We ran DFT-HSE06 on SbO2(OH) [P21/c] and found that its computed band gap is 3.66 eV.
When monoclinic P [No. 12] is calculated with DD-RSH-CAM, the computed band gap is 4.12 eV. When P (black phosphorus (orthorhombic), Cmce) is measured, the band gap is 0.33 eV (4.4 K, scanning tunneling spectroscopy).
We ran DFT-HSE06 on tetragonal Cs2Rb5O2Br3 [No. 139] and found that its computed band gap is 1.92 eV.
We ran DD-r2SCANH with spin-orbit coupling on rhombohedral Zn3Al2S6 [No. 146] and found that its computed band gap is 4.43 eV.
We ran DFT-HSE06 on AlN [F-43m] and found that its computed band gap is 4.55 eV. Measurements on it find a band gap of 5.34 eV (zinc blende, indirect).
We ran DFT-r2SCAN on monoclinic Cu2CoO4 [No. 12] and found that its computed band gap is 0.00 eV.
When tetragonal Hg2Cd2ZnTe5 [No. 119] is calculated with GW (G0W0@r2SCAN), the computed band gap is 0.89 eV.
We ran DFT-HSE06 on cubic CdTe and found that its computed band gap is 1.57 eV. Measurements on it find a band gap of 1.43 eV (zincblende, 298 K).
We ran DFT-HSE06 on triclinic Ba13Nb14O42 [No. 2] and found that its computed band gap is 0.00 eV.
When cubic Ba2Ta2O7 [No. 227] is calculated with DFT-HSE06, the computed band gap is 2.38 eV.
When cubic NbNi5 [No. 216] is calculated with DFT-r2SCAN, the computed band gap is 0.00 eV.
When orthorhombic Rb3AuSn4 [No. 59] is calculated with HSEsol, the computed band gap is 0.85 eV.